Computed values

1. Y6SiP2S3 (C2/m): r2SCAN bulk modulus 87 GPa
2. ZrNi (Pmma): r2SCAN reflectance (450 nm) 43 %, reflectance (550 nm) 50 %, reflectance (633 nm) 52 %, reflectance (650 nm) 53 %
3. Ca2ScPt7Ge3 (I-4m2): r2SCAN elastic constant (C11) 196 GPa, elastic constant (C12) 112 GPa, elastic constant (C13) 115 GPa, elastic constant (C33) 184 GPa, elastic constant (C44) 42.9 GPa, elastic constant (C66) 68.0 GPa
4. LaZrNi2 (P4/mmm): r2SCAN mean Bader charge (La) 1.07 e, mean Bader charge (Zr) 1.44 e, mean Bader charge (Ni) -1.25 e
5. RhPtAl2 (P4/mmm): r2SCAN nearest neighbours (Rh–Al) 2.60 Å, nearest neighbours (Pt–Al) 2.64 Å
6. Y2Mg3Zn3 (R3m): r2SCAN resistivity times mean free path along worst axis 16.9 ×10⁻¹⁶ Ω m²
7. KNaAgCl3 (P21/m): r2SCAN+rVV10 nearest neighbours (Ag–Cl) 2.54 Å, nearest neighbours (Na–Cl) 2.69 Å, nearest neighbours (K–Cl) 3.05 Å
8. indium tellurate (P321): r2SCAN shifted to the HSE06 gap onset of direct absorption at 1 per μm 3.59 eV, calculated onset above band gap 0.50 eV, onset of direct absorption at 10 per μm 4.78 eV, direct absorption at 589 nm 0.00 per μm, efficiency of an ideal solar cell 0.5 μm thick by direct absorption 1.2 %
9. YNiRuGe2 (I-4m2): r2SCAN states at the Fermi level 0.45 per eV per atom
10. NbIr3Al2 (P4/mmm): r2SCAN bulk modulus 263 GPa
11. Ti4Al2CO (P-3m1): r2SCAN formation energy -1.2 eV/atom
12. Bi2InTe4 (R-3m): r2SCAN+rVV10 (remark: metallic, and in good metals electrons carry most of the heat) electronic thermal conductivity by Wiedemann Franz at 300 K (PBEsol + spin-orbit coupling) 6.7 W/(m K), bulk over shear modulus 2.42, longitudinal sound speed 2.63 km/s, transverse sound speed 1.36 km/s, mean sound speed 1.52 km/s, Debye temperature 141 K, minimum lattice thermal conductivity 0.29 W/(m K)
13. MgTi2Pt3 (P4/mmm): r2SCAN resistivity times mean free path along worst axis 12.7 ×10⁻¹⁶ Ω m²
14. C8H15F6N2P (P21/m): r2SCAN+rVV10 mean Bader charge (C) 0.31 e, mean Bader charge (H) 0.07 e, mean Bader charge (P) 4.00 e, mean Bader charge (N) -1.32 e, mean Bader charge (F) -0.83 e
15. scandium oxide (R-3c): r2SCAN bulk over shear modulus 2.12, longitudinal sound speed 8.87 km/s, transverse sound speed 4.77 km/s, mean sound speed 5.32 km/s, Debye temperature 699 K, minimum lattice thermal conductivity 2.0 W/(m K); vs expt.: Sc2O3 (Ia-3): longitudinal speed of sound = 8.803 km/s (polycrystal, 99.8% dense, ultrasonic pulse-echo), transverse speed of sound = 4.8 km/s (at room temperature, by ultrasonic pulse-echo, on a polycrystal)
16. K2Na2Sn3S8 (C2/c), 119Sn Mössbauer parameters: r2SCAN+rVV10 mean isomer shift against CaSnO3 or SnO2 1.23 mm/s
17. BaLaAuTe2S (Cmcm): r2SCAN+rVV10 shifted to the HSE06 gap refractive index at 589 nm (along a) 3.35, refractive index at 589 nm (along b) 3.50, refractive index at 589 nm (along c) 3.22
18. CuAgGa2 (R3m): r2SCAN states at the Fermi level 0.30 per eV per atom
19. Y4RuCu2Zn (R-3m): r2SCAN elastic constant (C11) 128 GPa, elastic constant (C12) 60.6 GPa, elastic constant (C13) 53.2 GPa, elastic constant (C33) 138 GPa, elastic constant (C44) 34.2 GPa, elastic constant (C14) -1.0 GPa
20. LaMn2PN (Cmcm): r2SCAN largest spin moment within a sphere 3.05 μB, best other order less best altermagnet -83 meV per magnetic atom
21. C14H8Cl2N2O4 (P-1): r2SCAN+rVV10 energy above hull 333 meV/atom, cohesive energy 5.23 eV/atom, density 1.78 g/cm³
22. SrNiSi (P21/c): r2SCAN quadrupole coupling size (Ni) 8.83 MHz, highest NQR line (Ni) 4.63 MHz, field gradient Vzz (Si) -4.36 ×10²¹ V/m², field gradient's asymmetry (Si) 0.77
23. Zr2AlSb3 (P-4m2): r2SCAN interband ε2 (3 eV) 20, interband ε2 (5 eV) 15
24. La2CuIrO6 (P21/m), 193Ir Mössbauer parameters: r2SCAN mean isomer shift against Ir metal -1.22 mm/s